Computed values

crystal & space group & system & experiment & method & remark & result \\
\hline
CrMnCsF6 & P312 & Mn_{i}^{0}, 27-atom host supercell & - & vdW-DF-C09 & doubtful & calculated widest DOS gap near the Fermi level EF 0.472 eV \\
In5PAs2Sb2 & Imm2 & Al_{In} (next to 2 P and 2 Sb), dopant: Al, 20% & - & mBEEF & - & calculated widest DOS gap near the Fermi level EF 0.225 eV; calculated HOMO-LUMO energy gap ΔEHL 0.225 eV \\
ZnMg5O6 & R32 & Zn_{Mg}^{0} (site 1 of 2), 48-atom host supercell & - & HSE06 & - & calculated widest DOS gap near the Fermi level EF 4.180 eV; calculated HOMO-LUMO energy gap ΔEHL 4.180 eV \\
ZnCd3SSe3 & Pm & - & - & HSE06 & - & calculated widest DOS gap near the Fermi level EF 1.627 eV; calculated HOMO-LUMO energy gap ΔEHL 1.627 eV \\
CdZnSiO4 & Cm & neutral O vacancy (site 2 of 6), 28-atom cell & - & B3PW91 & - & calculated widest DOS gap near the Fermi level EF 2.746 eV; calculated HOMO-LUMO energy gap ΔEHL 2.746 eV \\
AuCuF5 & C2/c & O_{F} (next to 1 Au), substitution level 1/20 & - & HSE06+D3(BJ) & - & calculated widest DOS gap near the Fermi level EF 2.517 eV; calculated HOMO-LUMO energy gap ΔEHL 2.517 eV; total spin moment ms of the cell 5 μB; maximum atom-resolved spin moment 0.870 μB \\
NbCu3S2Te2 & Cmm2 & Nb_{i}^{0}, 32-atom host supercell & - & r²SCAN+D3(BJ) & - & calculated widest DOS gap near the Fermi level EF 0.302 eV; calculated HOMO-LUMO energy gap ΔEHL 0.223 eV \\
GaIn2Sc2N5 & R3m & Ga_{In}^{0} (site 1 of 2), 30-atom host supercell & - & HSE06 & - & calculated widest DOS gap near the Fermi level EF 2.878 eV; calculated HOMO-LUMO energy gap ΔEHL 2.878 eV \\
wurtzite-derived magnesium germanium nitride & - & Co_{Ge}, substitution level 1/8 & MgGeN2 (Pna21): band gap 4.28 eV (film, optical transmittance) & DD-RSH-CAM & doubtful: the run may have ended in a false, metastable or unconverged electronic or spin state & calculated widest DOS gap near the Fermi level EF 2.985 eV; calculated HOMO-LUMO energy gap ΔEHL 1.550 eV; total spin moment ms of the cell 3 μB; maximum atom-resolved spin moment 3.046 μB \\
tetragonal tungstia & P4/nmm & - & WO3 (P21/c): band gap 2.7 eV (n-type) & HSE06 & - & calculated widest DOS gap near the Fermi level EF 1.723 eV; calculated HOMO-LUMO energy gap ΔEHL 1.723 eV \\
tricesium arsenide & P63cm & Vac_{As}^{0}, 24-atom host supercell & - & HSE06 & - & calculated widest DOS gap near the Fermi level EF 0.300 eV; calculated HOMO-LUMO energy gap ΔEHL 0.000 eV \\
In4P3Sb & Amm2 & - & - & HSE06 & - & calculated widest DOS gap near the Fermi level EF 0.600 eV; calculated HOMO-LUMO energy gap ΔEHL 0.600 eV \\
PtSnO4 & I41md & F_{O} (next to 1 Pt and 2 Sn), substitution level 1/16 & - & HSE06 & - & calculated widest DOS gap near the Fermi level EF 1.767 eV \\
Pb2OClI & C2/m & - & - & HSE06 & - & calculated widest DOS gap near the Fermi level EF 2.767 eV; calculated HOMO-LUMO energy gap ΔEHL 2.767 eV \\
Hf3La2O9 & I23 & Vac_{O}^{0} (site 2 of 2), 28-atom host supercell & - & TASK & - & calculated widest DOS gap near the Fermi level EF 3.272 eV; calculated HOMO-LUMO energy gap ΔEHL 1.191 eV \\
Al2Ga3In3P8 & Pm & Vac_{P}^{0} (site 5 of 8), 32-atom host supercell & - & HSE06 & - & calculated widest DOS gap near the Fermi level EF 0.578 eV; calculated HOMO-LUMO energy gap ΔEHL 0.000 eV \\
CuSc4YS8 & R3m & Br_{S} (next to 1 Cu and 3 Sc), substitution level 1/16 & - & LDA & - & calculated widest DOS gap near the Fermi level EF 0.958 eV; calculated HOMO-LUMO energy gap ΔEHL 0.000 eV \\
RaCdSbF & P4/nmm & - & - & r²SCAN & - & calculated widest DOS gap near the Fermi level EF 0.398 eV; calculated HOMO-LUMO energy gap ΔEHL 0.398 eV \\
zircon-type lutetium vanadate & I41/amd & Ga_{V}, substitution level 1/6 & undoped LuVO4 (I41/amd): band gap 3.79 eV (normal-incidence reflectance maximum) & DD-PBE0 & - & calculated widest DOS gap near the Fermi level EF 3.125 eV; calculated HOMO-LUMO energy gap ΔEHL 0.000 eV; total spin moment ms of the cell 2 μB; maximum atom-resolved spin moment 0.409 μB \\
n = 2 Ruddlesden–Popper Ti2Sr3O7 & - & Ga_{Ti}, substitution level 1/8 & undoped Ti2Sr3O7 (layered perovskite, I4/mmm): band gap 3.2 eV & HSE06 & - & calculated widest DOS gap near the Fermi level EF 3.034 eV; calculated HOMO-LUMO energy gap ΔEHL 0.000 eV; maximum atom-resolved spin moment 0.135 μB \\
CaH2PbO2Br2 & Cm & - & - & HSE06 & - & calculated widest DOS gap near the Fermi level EF 4.241 eV; calculated HOMO-LUMO energy gap ΔEHL 4.241 eV \\
AsS2 & P21 & - & - & PBEsol & - & calculated widest DOS gap near the Fermi level EF 1.080 eV; calculated HOMO-LUMO energy gap ΔEHL 1.080 eV \\
CdBe2Se3 & Fdd2 & P_{Se} (next to 3 Be and 1 Cd), substitution level 1/12 & - & LDA & - & calculated widest DOS gap near the Fermi level EF 1.974 eV; calculated HOMO-LUMO energy gap ΔEHL 0.000 eV \\
ZnCd2MgTe4 & Pm & - & - & PBEsol & - & calculated widest DOS gap near the Fermi level EF 0.964 eV; calculated HOMO-LUMO energy gap ΔEHL 0.964 eV \\